First-principles data

crystal & space group & case & method & remark & result & expt. \\
\hline
SnZr3STe7 & P3m1 & - & rVV10 & - & average DOS within approximately ±0.4 eV of the Fermi level 0.401 states/eV per atom & - \\
ordered CdSe0.5S0.5 & P3m1 & (4,4) superlattice & Stillinger-Weber (force field) & - & mean atomic volume 26.2 Å^3/atom & - \\
GaAlAs2 & P21/m & on the lattice of GaAlP2 & HSE06 hybrid DFT & - & computed band gap 0.68 eV & - \\
HSF & P2_12_12_1 & - & SCAN+rVV10 & doubtful: it relaxed to a cell whose proportions differ from the given one's by over 8% & mean atomic volume 11.8 Å^3/atom & - \\
LiCa4Ga3N6 & Im-3m & - & DFT-LDA & without LO-TO splitting & ω_max(Γ) 972 cm^-1 & - \\
MgBeGe2As4 & I-4 & - & PET-OMAD-S (machine-learned potential) & - & elastic tensor component C44 39.69 GPa; Poisson's ratio (Hill) 0.287; longitudinal sound velocity v_l (polycrystalline) 4.763 km s⁻¹; shear sound speed (polycrystalline) 2.603 km s⁻¹; elastic-constant Debye temperature T_D 308.1 K & - \\
In4Se3S & Cm & - & BEEF-vdW & - & ΔE_f -0.53 eV per atom & - \\
Ba3Sc4O9 & R-3m & - & TASK & - & orientationally averaged effective hole mass (harmonic average) 1.278 m0 & - \\
ordered PtSSe0.5Te0.5 & Pm & - & optB88-vdW & - & ΔE_f -0.43 eV per atom & - \\
Ga4PN2Sb & Pm & - & HSE06 hybrid DFT & - & arithmetic mean of the Voigt and Reuss shear moduli 59.57 GPa; Hill Young's modulus E_H 149.6 GPa; Poisson's ratio (Hill) 0.256; longitudinal sound velocity v_l (polycrystalline) 5.623 km s⁻¹; shear sound speed (polycrystalline) 3.223 km s⁻¹; elastic-constant Debye temperature T_D 417.6 K & - \\
Sb2AsS2 & C2/m & pressurized to 2 GPa & HSE06+D3(BJ) & - & mean atomic volume 21.6 Å^3/atom & Sb2AsS2 (C2/m) at ambient pressure: volume 24.04 Å³/atom (diffraction) \\
LaNbO4 & Cmc2_1 & - & r²SCAN+D3(BJ)-ATM & doubtful: it includes the strain energy of another functional's geometry & ΔE_f -3.41 eV per atom & - \\
ordered MgS0.5Se0.5 & R-3m & under biaxial strain of -1% in the (0001) plane & PET-OMAD-S+D3(BJ) (machine-learned potential) & without LO-TO splitting & ω_max(Γ) 357 cm^-1 & - \\
Heusler TiCo2Al & Fm-3m & +1.2% biaxial strain in the (001) plane & r2SCAN meta-GGA & - & mean atomic volume 12.4 Å^3/atom & - \\
CdGaSbTe & R3m & +0.75% biaxial strain in the (0001) plane & DFT (PBEsol) & without LO-TO splitting & ω_max(Γ) 202 cm^-1 & - \\
AsNO & Cc & lattice fixed to that of PNO & rVV10 & - & computed minimum vertical band gap 2.748 eV & - \\